Computed values

Pb2TiSnO6 (space group Fm-3m) was studied in GW (G₀W₀@PBE), where its calculated VBM–CBM gap equals 3.79 eV.
KCl was studied in GW (G₀W₀@PBE), where its calculated VBM–CBM gap equals 8.14 eV. When it is measured, the band gap is 8.5 eV (rock-salt, approximate).
Within DFT-HSE06, CsCu2Br3 (space group Cmcm) is found to have a calculated VBM–CBM gap of 3.15 eV. In the lab, it shows an optical gap of 3.89 eV (powder, photoluminescence excitation peak at room temperature).
CsCrCl3 (space group P63/mmc) was studied in DFT (LDA), where its calculated VBM–CBM gap equals 0.00 eV.
GaAlSb2 (space group P-4m2) (+3% uniaxial strain along [110], other dimensions held) was studied in GW (G₀W₀@PBE), where its calculated VBM–CBM gap equals 0.56 eV.
Pb2SeS (space group P4/mmm) (+2.4% uniaxial strain along [001], other dimensions held) was studied in WC, where its calculated VBM–CBM gap equals 0.41 eV. Measurements on unstrained PbS0.5Se0.5 (alloy, Fm-3m) find a band gap of 0.33 eV (300 K).
LiNbO3 (space group R3) (R3 order with 43% unlike pairs) was studied in HSE06@PBE, where its calculated VBM–CBM gap equals 4.37 eV. In the lab, LiNbO3 (trigonal, R3c) shows a band gap of 4.0 eV.
Within DFT-r2SCAN, CdVO3 (space group Cmcm) (started as Cmcm) (remark: doubtful: two programs disagree under PBEsol) is found to have a calculated VBM–CBM gap of 1.06 eV.
Within GW (G₀W₀@PBE), CdTe (+1% uniaxial strain along [111]) is found to have a calculated VBM–CBM gap of 1.42 eV. In the lab, unstrained CdTe (zinc blende, F-43m) shows a band gap of 1.5 eV.
Within DFT-r2SCAN, HfWC (space group Pnma) is found to have a calculated VBM–CBM gap of 0.00 eV.
Within PBE0@PBE, KO3Br (space group R3m) (+2.4% uniaxial strain along [1-100]) is found to have a calculated VBM–CBM gap of 6.30 eV.
Cd3S2Se (space group P3m1) was studied in rSCAN, where its calculated VBM–CBM gap equals 1.13 eV.
Within HSE06@PBE, MgZnO2 (space group C2/m) is found to have a calculated VBM–CBM gap of 4.01 eV. In the lab, Mg0.5Zn0.5O (alloy) shows a band gap of 4.5 eV (film, metastable solid solution).
GaAlAsP (space group Cm) was studied in LAK, where its calculated VBM–CBM gap equals 2.17 eV.
Li2SrGeS4 (space group I-42m) was studied in PBE+D3, where its calculated VBM–CBM gap equals 2.13 eV. Experimentally, Li2SrGeS4 (I-42m) has a band gap of 3.75 eV (powder, optical absorption edge).
Within DFT (LDA), Ba4Zr3TaO12 (space group Im-3m) is found to have a calculated VBM–CBM gap of 0.00 eV.
ScTaO4 (space group P-4m2) (at 8 GPa) was studied in GW (G₀W₀@PBE), where its calculated VBM–CBM gap equals 3.80 eV.
Al2InGaO6 (space group P-3m1) was studied in DFT-PBEsol, where its calculated VBM–CBM gap equals 2.40 eV.
Within PBE0@PBE, Cs2Au2I3Cl3 (space group Fmm2) (-2.4% uniaxial strain along [001]) is found to have a calculated VBM–CBM gap of 1.94 eV.
Within DFT-PBE, GaAlBN3 (space group P3m1) is found to have a calculated VBM–CBM gap of 2.89 eV.
TiSi2O6 (space group C222) (+4.5% shear strain between [001] and [100]) was studied in DFT-r2SCAN, where its calculated VBM–CBM gap equals 4.53 eV.
Within GW (G₀W₀@PBE), AlTaO4 (space group Cmmm) (+5.4% shear strain between [100] and [001]) is found to have a calculated VBM–CBM gap of 3.52 eV.
Ge3Si5 (space group Cm) was studied in HSE06@PBE, where its calculated VBM–CBM gap equals 0.89 eV.
WMo3S8 (space group Pmm2) (+1.8% shear strain between [100] and [010]) was studied in PBE+D3(BJ), where its calculated VBM–CBM gap equals 0.77 eV.
Within GW (G₀W₀@PBE), Li2SrSnS4 (space group I-42m) (+2.4% uniaxial strain along [100]) is found to have a calculated VBM–CBM gap of 3.88 eV. When unstrained Li2SrSnS4 (tetragonal, I-42m) is measured, the band gap is 3.1 eV.
Al2SeS (space group R3m) was studied in r²SCANh, where its calculated VBM–CBM gap equals 2.11 eV.
Within DFT-PBE, Ni3Fe (space group Pmmn) (+1.5% shear strain between [100] and [001]) is found to have a calculated VBM–CBM gap of 0.00 eV.
Within DFT-PBE, a sheet of NbW3S8 (+2.4% uniaxial strain along a shortest lattice vector) is found to have a calculated VBM–CBM gap of 0.00 eV.
Within DFT-PBE, rocksalt NaBr is found to have a calculated VBM–CBM gap of 4.21 eV. As measured, it has a band gap of 7.7 eV (single crystal).
Mg3GeO4 (space group Cm) (+1.5% biaxial strain in the (010) plane) was studied in rev-vdW-DF2, where its calculated VBM–CBM gap equals 2.01 eV.
Al3PAs2 (space group P3m1) was studied in WC, where its calculated VBM–CBM gap equals 1.26 eV.
Sc2InAlN4 (space group Pmmm) was studied in DFT-PBE, where its calculated VBM–CBM gap equals 0.86 eV.